Simulation summary

Q: What does WC give for trigonal PtTeSe [P3m1]?
A: The density of states within about 0.2 eV of the Fermi level is 0.345 states/eV per atom and the mean Fermi velocity is 5.087 10⁵ m/s.

Task: estimate the r2SCAN result for orthorhombic Pt4Pd2Ge3 [Amm2].
Answer: density of states within about 0.2 eV of the Fermi level 0.251 states/eV per atom

Q: What does HSE06 give for trigonal ScYAl2O6 [P-3m1]?
A: The calculated smallest direct gap is 5.788 eV.

Task: estimate the PBE result for Te-I.
Answer: volume 35 Å³ per atom
When it is measured, the volume is 33.77 Å³/atom (diffraction).

Q: What does HSE06@PBE give for Cs2SiP2 [Ibam]?
A: The calculated smallest direct gap is 2.379 eV.

Q: What does PBE+D3(BJ) give for monoclinic Hf2ZrSe5Te [Cm] ((100) biaxial strain, ε_∥ = +3%, ε_⊥ = 0)?
A: The mean distance to the nearest neighbour is 2.697 Å, the shortest distance from Se to its first shell of neighbours is 2.654 Å and the longest distance from Se to its first shell of neighbours is 2.724 Å.

Task: estimate the MACE-MPA-0+D3(BJ) (machine-learned potential) result for aktashite (Cu6Hg3As4S12) (ε_[0001] = +1.5%, uniaxial).
Answer: volume 20 Å³ per atom
Experimentally, unstrained Cu6Hg3As4S12 (R3) has a volume of 20.43 Å³/atom (diffraction).

Task: estimate the HSE06 result for orthorhombic HgSnSTe [Amm2].
Answer: calculated band gap 0.0 eV

Task: estimate the HSE06@PBE result for tetragonal Li2PtH4 [I4/mmm].
Answer: calculated smallest direct gap 3.299 eV

Q: What does PET-OMat-S (machine-learned potential) give for orthorhombic ordered PbZrSe1.5Te1.5 [Amm2]?
A: The lowest optical phonon at the zone centre (negative if imaginary) is -56.57 cm⁻¹.

Q: What does PBEsol give for orthorhombic PtNiAgCu5 [Pmm2] (ε_[001] = +1.5%, uniaxial)?
A: The longest distance from Ag to its first shell of neighbours is 2.757 Å and the mean transverse strain is -0.622 %.

Q: What does SevenNet-0 (machine-learned potential) give for tetragonal SrPbSn2O6 [P4/mmm]?
A: The formation energy is -1.8 eV per atom.